Calculated properties

1. AlGa₂NSb₂ (Imm2): PET-OMat-S (machine-learned potential) enthalpy of formation -0.04 eV atom⁻¹
2. scandium orthoaluminate (C2/c), pressure: 4 GPa: rigid-ion Morse (force field) atomic volume 9.6 Å^3/atom; vs measured: ScAlO3 (Pnma) at ambient pressure: volume = 9.30 Å³/atom (diffraction)
3. wurtzite ZnSe (P63mc), +0.75% biaxial strain in the (0001) plane: PBEsol (remark: doubtful) εs 10.1; vs measured: unstrained ZnSe (zincblende, F-43m): static permittivity = 9.2
4. Zr₂P₂S (P6₃/mmc): PET-MAD-S 1.6 (machine-learned potential) (remark: doubtful: it relaxed to a cell whose proportions differ from the given one's by over 8%) enthalpy of formation -1.06 eV atom⁻¹
5. ZrCs₂F₄Cl₂ (P4/mmm): r2SCAN atomic volume 25.5 Å^3/atom
6. Hg2MgHfSe4 (P-3m1): PET-OMat-S (machine-learned potential) enthalpy of formation -0.62 eV atom⁻¹
7. BiSbS₃, 2D form, biaxially strained in plane by +2.4%: LDA lowest zone-center optical phonon frequency (negative if imaginary) 50.14 cm⁻¹
8. Ti₂PbBaO₆ (P4mm): PBE density ρ 6.239 g/cm^3, ⟨dNN⟩ 2.024 Å, unit-cell edge length a 5.498 Å, c-axis lattice parameter 4.722 Å, mean bond length between the Pb site and its 12 nearest neighbours 2.923 Å